First-principles data

rev-vdW-DF2 run on BaGa2Se4 in I422 finished: net moment = 0.00 μB per atom
r2SCAN run on Ba3Rh2O7 in I4/mmm finished: volume = 14.3 Å³ per atom
r2SCAN run on sodium chromium osmium oxide Na2CrOsO6 in R-3, rhombohedral finished: largest atomic moment = 2.02 μB, magnetisation = 0.22 T, size of the spin polarisation at Fermi level = 74 %, lead of parallel spins over the best other order = 37 meV per magnetic atom
r2SCAN run on La3SiCl2 in Immm, no spin finished: volume = 27.3 Å³ per atom
r2SCAN+U run on KFeO2 in Pnma finished: largest atomic moment = 3.65 μB, magnetisation = 0.00 T, lead of parallel spins over the best other order = -360.8 meV per magnetic atom [experiment: KFeO2 (Pbca): ordered moment = 3.91 μB (for Fe, neutron powder diffraction)]
PBE0 run on Si2O3(OH)2·2H2O in Cc, monoclinic finished: band gap by PBE0 = 8.21 eV
r2SCAN+U run on aluminum molybdenum oxide Al3MoO6 in R32, rhombohedral finished: energy of formation = -3.00 eV per atom
r2SCAN+rVV10 with independent particles and HSE06's gap run on K3PdP2I in P2_1/m, monoclinic, gap: HSE06, wavelength: 589, thickness: 500 finished: spread of the onset of absorption between polarisations = 0.21 eV, absorption coefficient at 589 nm = 0.24 per μm, limiting solar efficiency of a film 500 nm thick = 14.0 %, electronic permittivity by independent particles = 5.64